Task: estimate the DFT-PBEsol result for cubic CsGeBr3 (Pm-3m).
Answer: maximum phonon frequency at Γ (simulation cell) 162.0 1/cm

Q: What does DFT-PBEsol give for In3Bi2 (P-3m1) (remark: without LO-TO splitting)?
A: The top zone-centre optical mode is 101 1/cm.

Q: What does DFT-PBEsol give for WPtAu (P4/nmm, no. 129)?
A: The lowest optical phonon frequency at Γ (imaginary shown as negative) is 38.30 1/cm.

Q: What does rVV10 give for Zr3S4Se2 (Cm)?
A: The calculated electronic band gap is 0.7 eV.

Q: What does DFT-r2SCAN give for Sn3PO4F3 (R3)?
A: The lowest optical phonon frequency at Γ (imaginary shown as negative) is 61.19 1/cm, the mean clamped-ion dielectric constant is 3.372, the n∞ (orientational average) is 1.836 and the Δn (ne − no) is -0.005.
Measurements on it find a size of the birefringence of 0.027 (at 546 nm, polarizing microscope with Berek compensator).

Task: estimate the HSE12 result for Ge2Sn4Se5Te (P3m1, no. 156) ((11-20) biaxial strain, ε = -1.5%).
Answer: calculated electronic band gap 0.4 eV

Task: estimate the rev-vdW-DF2 result for TlSiS3 (P-31m, no. 162).
Answer: heat of formation -0.5 eV/atom

Task: estimate the PET-OMAD-S (machine-learned potential) result for TeO2 (tellurium(IV) oxide) (Fdd2, no. 43) (pressurized to 15 GPa) (remark: doubtful: it relaxed to a cell whose proportions differ from the given one's by over 8%).
Answer: cell volume per atom 12 Å³ per atom
As measured, TeO2 (P41212) at ambient pressure has a volume of 14.66 Å³/atom (diffraction).

Task: estimate the DFT-HSE06 result for CsLiHgF6 (P312).
Answer: heat of formation -1.7 eV/atom

Q: What does vdW-DF-C09 give for Cs4In4PoTe3 (I4mm, no. 107)?
A: The cell volume per atom is 42 Å³ per atom.

Task: estimate the MACE-MPA-0+D3(BJ) (machine-learned potential) result for NaGaSTe (Cc, no. 9) (remark: doubtful: it relaxed to a cell whose proportions differ from the given one's by over 8%).
Answer: compression modulus 29 GPa

Q: What does DFT-r2SCAN give for NbPt2Ge3 (Pm) (remark: doubtful: two programs disagree under PBEsol)?
A: The length of lattice vector a is 4.926 Å and the cell length c is 6.163 Å.

Task: estimate the EV93 result for Cu2NiO2 (P-3m1, no. 164).
Answer: magnetic moment per atom 0.3 μB/atom

Task: estimate the BLYP+U result for BeZn2Se3 (Imm2) (on the lattice of BeZn2S3).
Answer: εs 9

Q: What does DFT-PBEsol give for La5YAu4Cd2 (I4mm, no. 107) (in the La5YAu4Zn2 lattice) (remark: without LO-TO splitting)?
A: The top zone-centre optical mode is 148 1/cm.

Q: What does DFT-r2SCAN give for Mg5ZnO6 (P-3m1, no. 164) ((0001) biaxial strain, ε = +2.25%)?
A: The cell volume per atom is 10 Å³ per atom.